First-principles data

* RbRh5S8 in C2/m: r²SCAN average volume per atom 18.9 Å³ per atom
* monoclinic SrNiSi in C2/m: r²SCAN average volume per atom 22.0 Å³ per atom
* Na2YMoF8 in P2/m: r2SCAN+U average volume per atom 12.9 Å³ per atom
* monoclinic Y$_6$PdSe$_2$S$_3$ in C2/m: r²SCAN average volume per atom 22.6 Å³ per atom
* LiTl4I5 in R-3m: r2SCAN+rVV10 average volume per atom 38.7 Å³ per atom
* monoclinic Ni$_8$Si$_2$As in C2/m: r²SCAN average volume per atom 11.1 Å³ per atom
* TiFeAl in Pnma: r²SCAN average volume per atom 14.2 Å³ per atom
* Na4LiOsO6 in C2/m: r²SCAN average volume per atom 11.3 Å³ per atom
* rhombohedral K$_4$ScPu$_3$Te$_8$ in R$\bar{3}$m: r2SCAN+rVV10 average volume per atom 35.4 Å³ per atom
* tetragonal BaAl$_3$Si in I4mm: r²SCAN average volume per atom 22.5 Å³ per atom
* monoclinic ScHfCo in C2/m: r²SCAN average volume per atom 18.6 Å³ per atom
* tetragonal Pd$_7$InP$_2$ in I4/mmm: r²SCAN average volume per atom 15.5 Å³ per atom
* tetragonal SrRhIrSn$_2$ in P4/nmm: r²SCAN average volume per atom 22.1 Å³ per atom
* tetragonal Tl$_3$PdF$_6$ in I4/m: r²SCAN average volume per atom 18.4 Å³ per atom
* monoclinic Ta$_4$Nb$_4$Mo$_3$ in C2/m: r²SCAN average volume per atom 17.3 Å³ per atom
* tetragonal Pd$_2$AuAl in P4/mmm: r²SCAN average volume per atom 15.1 Å³ per atom
* LuNiSi2 in Cmcm: r²SCAN average volume per atom 15.4 Å³ per atom
* Ca4Pd3Sb8 in P-4m2: r2SCAN+rVV10 average volume per atom 25.6 Å³ per atom
* trigonal Sc$_2$Pd$_3$Sn in P$\bar{3}$m1: r²SCAN average volume per atom 17.6 Å³ per atom
* V3Mo3Si2 in R32: r²SCAN average volume per atom 13.6 Å³ per atom
* monoclinic rubidium tetrabromoaurate in P2$_1$/c: r2SCAN+rVV10 average volume per atom 32.6 Å³ per atom [experimental value: volume 33.87 Å³/atom (diffraction)]
* hexagonal Y$_3$Mg$_3$Pt$_2$Cu in P$\bar{6}$2m: r²SCAN average volume per atom 21.2 Å³ per atom
* orthorhombic Sc$_6$BiP$_4$ in Cmcm: r²SCAN average volume per atom 20.8 Å³ per atom
* orthorhombic CH$_5$N$_5$O in Fdd2: r2SCAN+rVV10 average volume per atom 8.6 Å³ per atom
* orthorhombic CaYPtCu in Amm2: r²SCAN average volume per atom 22.4 Å³ per atom
* monoclinic CaP$_5$ in P2$_1$/m: r²SCAN average volume per atom 20.7 Å³ per atom
* orthorhombic Sr$_2$ZnO$_3$ in Immm: r²SCAN average volume per atom 14.9 Å³ per atom
* LaFeAl4 in P21/m: r²SCAN average volume per atom 18.8 Å³ per atom
* YNi4Ga6 in P-6m2: r²SCAN average volume per atom 14.5 Å³ per atom
* monoclinic Ca$_3$PtSi$_3$ in C2/m: r²SCAN average volume per atom 21.5 Å³ per atom
* orthorhombic La$_3$Ni$_2$In$_7$ in Cmmm: r²SCAN average volume per atom 24.9 Å³ per atom
* orthorhombic AcPuPO$_2$ in Cmcm: r²SCAN average volume per atom 19.4 Å³ per atom